DFT results

gaseous BEt, name: ethylboron; ωB97X-D3(BJ); B–C interatomic distance (central atom to ligand) 1.540 Å
clean Ru(0001), reaction Ru(chd)(CO)3 → Ru(chd)(CO)2* + CO* (Ru(chd)(CO)3 = tricarbonyl(1,3-cyclohexadiene)ruthenium) at a full inhibitor layer of butanal (bound by butanal → C4H7O* + ½ H2; 3.8 per nm²), less one molecule per cell,, cell footprint 1.57 nm², gas pressure set to 10 Pa; transition-state theory on r2SCAN+rVV10 (remark: not checked against measurements; from a constrained structure, not a true saddle; the inhibitors move aside, over an unknown barrier; the rate leaves out the wait in a deeper state, so may be far too fast; the top may be a constrained point on the way into the layer; with estimated vibrations); log10 of the frequency factor for reaction of the adsorbed molecule in s⁻¹ at 250 °C 13.5; base-10 logarithm of the unimolecular rate constant from the adsorbed state in s⁻¹ at 250 °C 8.1
TiSi$_{2}$ (space group Fddd), Mg diffusion via vacancies, substituting for Si, as a complex with a vacant Si site, axes ordered a < b < c; RPBE on r2SCAN geometries (remark: not checked against measurements); E$_{b}$(solute–vacancy), with E$_{b}$ > 0 for attraction 0.43 eV
Rh (space group Fm-3m), (100) facet, unreconstructed surface; LDA on rescaled PBEsol geometries (remark: not checked against measurements); work function Φ 5.48 eV [measured: work function = 5.3 eV (single crystal, (100) face, recommended value from a review of measurements)]
gaseous Al(CH3CH(CH2)CH3)2I, 10 Pa mixed with 100 Pa of N$_{2}$; unimolecular rate theory on ωB97M(2)//PBE0-D3(BJ) (remark: the same calculation in ωB97M-V missed its lab check on main-group rates); log10 k$_{uni}$ (k$_{uni}$ in s⁻¹, summed over all one-step decomposition channels) at 100 °C -3.3; log10 k$_{uni}$ (k$_{uni}$ in s⁻¹, summed over all one-step decomposition channels) at 200 °C 0.1; log10 k$_{uni}$ (k$_{uni}$ in s⁻¹, summed over all one-step decomposition channels) at 300 °C 2.4; log10 k$_{uni}$ (k$_{uni}$ in s⁻¹, summed over all one-step decomposition channels) at 400 °C 4.0; T(k$_{tot}$ = 0.01 s⁻¹) for one-step unimolecular decomposition 135 °C
monoclinic (P21/c) ZrO2 with uncompensated vacancies on 3.12% of the O sites, clamped to the polar phase's (001) plane at -2% biaxial strain, in its own lowest orientation, Zr32O62 cell; DFT (PBEsol) (remark: not checked against measurements); shortest edge length of the pseudo-cubic unit cell 4.951 Å; intermediate pseudocubic lattice constant 5.149 Å; largest of the three pseudocubic cell lengths 5.359 Å
hydrogenated amorphous silicon carbide (a-SiC:H, 42 at.% H, Si$_{40}$C$_{44}$H$_{60}$ cell), reaction Si-H + H2O → Si-OH + H2 of one molecule with one Si-H bond, minimum over the sampled bonds of this type; r2SCAN on r2SCAN+rVV10 geometries (remark: barely checked against measurements; the glass is a bond-switching model; probably about 0.2 eV too low, to judge by coupled cluster on molecules); TS energy (relative to the isolated molecule and bare glass) 1.37 eV
α-cristobalite SiO2(101) with 4.9 single silanols per nm², etch step (*O)3ZrF + HF(g) → (*O)2ZrF2···*OH (HF adding across the Zr-O back bond; Zr in place of the reacting Si atom), 1.63 nm² cell; transition-state theory on HSE06-D3(BJ)//r2SCAN+rVV10 (remark: r2SCAN+rVV10 missed its lab check on barriers; a lower path may exist); log10 of the reaction rate per free site in s⁻¹ from the gas phase at 1 Torr and 600 °C 4.6